Simulation summary

Ca4Zn2Al in R-3m, (10-11) surface, 8.7 Å film
functional: rMS-RPBEl
workfunction: 2.41 eV

RuH in Fm-3m, (110) surface, 11.2 Å film
functional: r2SCAN meta-GGA
workfunction: 4.30 eV

VMo2CrN4 in P3m1, (11-20) surface, 6.9 Å film
functional: r2SCAN+rVV10
workfunction: 4.21 eV

Bi2CuO4 in I4/mmm, (100) surface, 9.8 Å film
functional: r2SCAN meta-GGA
workfunction: 4.72 eV
experiment: Bi2CuO4 (P4/ncc): work function = 5.79 eV (film, UPS secondary-electron cutoff)

Ru2PtAl3 in Cmmm, (100) surface, 8.4 Å film
functional: r2SCAN+D3(BJ)
workfunction: 4.86 eV

CaPdAlSi2 in I-4m2, (100) surface, 8.1 Å film
functional: HSE06 hybrid DFT
workfunction: 4.04 eV

(010)-oriented IrPTe surface in Pmn2$_{1}$, 4.9 Å film
functional: r2SCAN meta-GGA
remark: doubtful
workfunction: 4.90 eV

YZnPS, Br substituting for S in a sheet, 1 in 8
functional: DFT-LDA
remark: doubtful
workfunction: 4.90 eV

(110)-oriented NbVMn$_{2}$ surface in P4/mmm, 8.3 Å film
functional: DFT (PBEsol)
remark: doubtful
workfunction: 4.59 eV

(0001)-oriented Pd surface in R$\bar{3}$m, 6.8 Å film
functional: DFT (PBEsol)
workfunction: 5.42 eV
experiment: Pd (Fm-3m): work function = 5.12 eV (given as chemical potential of solid metal)

NbW, (111)-oriented slab, about 7 Å thick
functional: HSE06 hybrid DFT
workfunction: 3.38 eV

(100)-oriented Hf$_{6}$CN$_{5}$ surface in C2/m, 20.3 Å film
functional: r2SCAN meta-GGA
workfunction: 2.03 eV